Formula; Symmetry; Case; experimental value; Theory; Remark; Formation energy per atom [eV atom⁻¹]
monoclinic Pt2Ni2GeSi3; Pm, #6; -; -; r²SCAN; -; -0.53
orthorhombic Nb6Cr5Ni; Immm, #71; -; -; SevenNet-0 (machine-learned potential); -; 0.00
tetragonal ZrMn2Pd9; P4/mmm, #123; -; -; AM05; doubtful: it includes the strain energy of another functional's geometry; -0.41
rhombohedral HgAsP; R3m, #160; -; -; SevenNet-0 (machine-learned potential); doubtful: it relaxed to a cell whose proportions differ from the given one's by over 8%; 0.03
CrHgO2; R-3m; -; -; GGA-PBEsol; -; -1.44
Ga2TeSe; P3m1; -; -; r2SCAN+D3(BJ); -; -0.52
NaCl-type GaN; -; -; GaN (P63mc): formation enthalpy -160 kJ/mol (298 K, thermochemical tables); RPA@r2SCAN; -; -0.16
rhombohedral BiAlCl6; R-3, #148; -; -; BEEF-vdW; -; -1.31
orthorhombic Sr2Pd2Al; Fdd2, #43; -; -; GGA-PBEsol; -; -0.64
YAgTe2; C2/m; -; -; LDA; doubtful: it includes the strain energy of another functional's geometry; -0.87
trigonal Mg2Y3Sn; P-3m1, #164; -; -; mBEEF; -; -0.40
tetragonal Li2GeI4; I4/mmm, #139; -; -; BEEF-vdW; -; -0.80
tetragonal Ba2Sr2Zn; I4/mmm, #139; -; -; PET-MAD-S 1.6 (machine-learned potential); -; -0.08
V2FeCo; P4/mmm; -; -; GGA-PBEsol; -; -0.12
HgMn3S2Te2; R3m; -; -; GGA-PBEsol; -; -0.13
monoclinic Pb3SnSeSTe2; Pm, #6; ordered, space group Pm, 40% unlike pairs; -; vdW-DF3-opt1; doubtful: it includes the strain energy of another functional's geometry; -0.45
tetragonal Cd2SSe; I41/amd, #141; -; -; mBEEF; doubtful: it includes the strain energy of another functional's geometry; -0.53
tetragonal Mg3Cu4Ga; I4/mmm, #139; -; -; PBEsol+D3(BJ); doubtful: it includes the strain energy of another functional's geometry; -0.12
trigonal GaScN2; P-3m1, #164; -; -; rev-vdW-DF2; -; -1.11
tetragonal NiPdSi2; P4mm, #99; -; -; RPA@r2SCAN; -; -0.35
rhombohedral CrPt2Al4; R-3m, #166; -; -; vdW-DF2; doubtful: it includes the strain energy of another functional's geometry; -0.77
trigonal BaHfAs2O8; P-3m1, #164; -; -; HSE; -; -2.34
trigonal VW3Se7Te; P3m1, #156; -; -; rVV10; -; -0.44
tetragonal LiSbO2; P4/nmm, #129; -; -; LDA; doubtful: it includes the strain energy of another functional's geometry; -1.69
tetragonal La2AgPtGa4Al8; I4/mmm, #139; -; -; PET-OMat-S (machine-learned potential); -; -0.50
monoclinic Ag2SnSbSe4; P2/m, #10; -; -; PET-OMat-S (machine-learned potential); -; -0.23
monoclinic YPt5; Cm, #8; -; -; r²SCAN; -; -0.68
Ca2MoO5; C2; -; -; r²SCAN; -; -2.84
rock-salt HgSe; Fm-3m; started as rocksalt; HgSe (F-43m): formation enthalpy -10.4 kcal/mol, or -0.225 eV/atom (298 K); HSE; doubtful: it includes the strain energy of another functional's geometry; -0.10
hexagonal LaCu3Al2; P6/mmm, #191; -; -; r²SCAN; -; -0.32
cubic TiRhAuSn; F-43m, #216; -; -; r²SCAN; -; -0.39
Li2MnBr5; Cm; -; -; r²SCAN; doubtful: it includes the strain energy of another functional's geometry; -1.44